Simulation summary

When In3Al4P4As3 [R3m] (at 3 GPa) is calculated with PBEsol, the average volume per atom is 22.7 Å³ per atom.
We ran PET-OMAD-S (machine-learned potential) on GaAl₅As₆ [Pmm2, no. 25] (+1.2% biaxial strain in the (001) plane) and found that its average volume per atom is 23.1 Å³ per atom.
We ran r2SCAN on SrB6 [Pm-3m] and found that its average volume per atom is 10.5 Å³ per atom.
We ran EAM (force field) on B2 CoAl [Pm-3m] and found that its average volume per atom is 13.1 Å³ per atom.
We ran LDA on NiAs-type barium monoxide (at 12 GPa) and found that its average volume per atom is 17.2 Å³ per atom.
When ScHfNO₂ [I2₁2₁2₁, no. 24] (+2% biaxial strain in the (001) plane) is calculated with HSE06, the average volume per atom is 12.4 Å³ per atom.
We ran LDA on Y₆In₂CN [P4/mmm, no. 123] and found that its average volume per atom is 21.8 Å³ per atom.
When C7H5AtO2 [P21] is calculated with rVV10, the average volume per atom is 12.0 Å³ per atom.
We ran PBEsol on La₅As₄Sb [I4/mmm, no. 139] and found that its average volume per atom is 29.5 Å³ per atom.
When MgAgZn₂Te₄ [Ama2, no. 40] is calculated with PBEsol, the average volume per atom is 29.7 Å³ per atom.
When In₂Al₄P₃Sb₃ [P3m1, no. 156] is calculated with r2SCAN, the average volume per atom is 26.5 Å³ per atom.
When RaSr2PdO5 [Immm] is calculated with PBEsol, the average volume per atom is 15.3 Å³ per atom.
We ran TM on Mg₂ZnAs₂ [Ibam, no. 72] (+3% uniaxial strain along [001]) and found that its average volume per atom is 19.4 Å³ per atom.
We ran r2SCAN on ScTaCoSi₂ [C2/m, no. 12] and found that its average volume per atom is 14.7 Å³ per atom.
When C4H4TlI3N2 [P-1] is calculated with PET-MAD-S 1.6+D3(BJ) (machine-learned potential), the average volume per atom is 20.8 Å³ per atom.
When Sc4AlSeS2 [P2/m] is calculated with HSE12s, the average volume per atom is 19.3 Å³ per atom.
When ScGe2 [Cmcm] is calculated with r2SCAN, the average volume per atom is 18.4 Å³ per atom.
When TaCuAl [Imma, no. 74] is calculated with HSE06, the average volume per atom is 14.5 Å³ per atom.
We ran r2SCAN on TiW [P4/mmm] and found that its average volume per atom is 15.9 Å³ per atom.
When Bi₃AlO₆ [R3, no. 146] (at 9 GPa) is calculated with CHGNet 0.3.0 (machine-learned potential), the average volume per atom is 13.1 Å³ per atom.
When YHfNO₂ [I2₁2₁2₁, no. 24] (at 10 GPa) is calculated with HSE06, the average volume per atom is 12.3 Å³ per atom.
When 15R-zinc(II) sulfide (+1.5% uniaxial strain along [0001]) is calculated with PBEsol, the average volume per atom is 19.4 Å³ per atom. In the lab, unstrained ZnS (15-layer polytype, R3m) shows a volume of 19.85 Å³/atom (diffraction).
We ran r2SCAN on SnGe₃Pb₆ [I-4m2, no. 119] (-1.5% biaxial strain in the (001) plane) and found that its average volume per atom is 34.8 Å³ per atom.
We ran MACE-MPA-0 (machine-learned potential) on Tl₂TaCl₂Br₄ [C2/m, no. 12] and found that its average volume per atom is 32.7 Å³ per atom.
When Mg₂Y₃ [P4/mmm, no. 123] (at 6 GPa) is calculated with OFR2, the average volume per atom is 24.9 Å³ per atom.
We ran PET-OMat-S (machine-learned potential) on CaIrPd [Imma, no. 74] and found that its average volume per atom is 18.6 Å³ per atom.
We ran PET-OMat-S (machine-learned potential) on Na₂CuBi₃ZrS₈ [C2/m, no. 12] and found that its average volume per atom is 24.1 Å³ per atom.
We ran PET-OMat-S (machine-learned potential) on ZrCoNiZn [F222, no. 22] (-1.5% biaxial strain in the (110) plane) (remark: doubtful: it relaxed to a cell whose proportions differ from the given one's by over 8%) and found that its average volume per atom is 14.0 Å³ per atom.
We ran SevenNet-0+D3(BJ) (machine-learned potential) on C₆H₆N₂OS₂ [P2₁, no. 4] (at 0.5 GPa) (remark: doubtful: it relaxed to a cell whose proportions differ from the given one's by over 8%) and found that its average volume per atom is 10.1 Å³ per atom. In experiments on C6H6N2OS2 (P21) at ambient pressure, the volume is 11.79 Å³/atom (203 K, diffraction).
When YbCo₂Ga₂ [I4/mmm, no. 139] (-3% biaxial strain in the (001) plane) is calculated with PBEsol, the average volume per atom is 15.2 Å³ per atom.
We ran PET-OMAD-S (machine-learned potential) on SnSi₅C₆ [R3, no. 146] (-2% uniaxial strain along [0001]) and found that its average volume per atom is 11.0 Å³ per atom.
When NaBaAgTiS₄ [I-4, no. 82] is calculated with PET-OMat-S (machine-learned potential), the average volume per atom is 25.3 Å³ per atom.